DFT results

[r²SCAN+SOC] Al₄NP₂Sb in P4̄m2, tetragonal, (110) plane strained biaxially by -1.6%: V/N = 19 Å³ per atom
[DFT-r2SCAN] ScIn2AlN4 in C2/m: V/N = 11 Å³ per atom
[DFT-HSE06] Sc3ZnO in Pm-3m: V/N = 17 Å³ per atom
[optB88-vdW] Ba₂SnGe in Amm2, orthorhombic, (001) plane strained biaxially by +1.5%: V/N = 39 Å³ per atom
[PET-OMat-S (machine-learned potential)] YGaCu₂Te₄ in P2/m, monoclinic: V/N = 27 Å³ per atom
[DFT-HSE06] KCuO in Cmcm, orthorhombic: V/N = 22 Å³ per atom [experiment: KCuO (I-4m2): volume 19.82 Å³/atom (diffraction)]
[BEEF-vdW] ZrAuCuIn in F4̄3m, cubic: V/N = 19 Å³ per atom
[DFT-PBEsol] LiMgAu₂ in Cmmm, orthorhombic (remark: doubtful: it relaxed to a cell whose proportions differ from the given one's by over 8%): V/N = 16 Å³ per atom
[DFT-r2SCAN] Ba₆Sr₂MgCa₃ in Imm2, orthorhombic, -0.75% [100] uniaxial strain: V/N = 52 Å³ per atom
[DFT-PBEsol] Cu3Ge in I4/mmm: V/N = 12 Å³ per atom
[DFT-r2SCAN] La₃YO₄F₄ in I4mm, tetragonal: V/N = 15 Å³ per atom
[HISS+SOC] VAg₃Cu₂ in P4/mmm, tetragonal (remark: not the ground state; doubtful): V/N = 15 Å³ per atom
[DFT-PBEsol] In₂Ga₂AlAs₅ in R3m, rhombohedral: V/N = 25 Å³ per atom
[DFT-r2SCAN] TaNb₂Pt₃Al₆ in Cmmm, orthorhombic: V/N = 16 Å³ per atom
[rev-vdW-DF2] Na2GeBr2Cl2 in Cmmm, +3% uniaxial strain along [010]: V/N = 27 Å³ per atom
[PET-OMat-S (machine-learned potential)] hexagonal diamond Si in P6₃/mmc, hexagonal, (0001) plane strained biaxially by +1.5%: V/N = 21 Å³ per atom [experiment: unstrained Si (Fd-3m): volume 20.02 Å³/atom (300 K, diffraction)]
[DFT-HSE06] LaFeGa₅ in P4/mmm, tetragonal (remark: not the ground state; doubtful): V/N = 19 Å³ per atom
[DFT-r2SCAN] AgNS3 in R3m: V/N = 20 Å³ per atom
[TM] CrFePt₂ in I4̄m2, tetragonal: V/N = 14 Å³ per atom
[DFT-PBEsol] CaPtLi₂ in P4/mmm, tetragonal: V/N = 19 Å³ per atom
[DFT-r2SCAN] IrSiGe in Pmn2₁, orthorhombic: V/N = 16 Å³ per atom
[PET-OMAD-S (machine-learned potential)] CaNiC₂ in Amm2, orthorhombic: V/N = 12 Å³ per atom
[rVV10] SrSb₂O₄ in C2/m, monoclinic: V/N = 18 Å³ per atom
[DFT-PBEsol] VHfTaC₃ in Imm2, orthorhombic: V/N = 11 Å³ per atom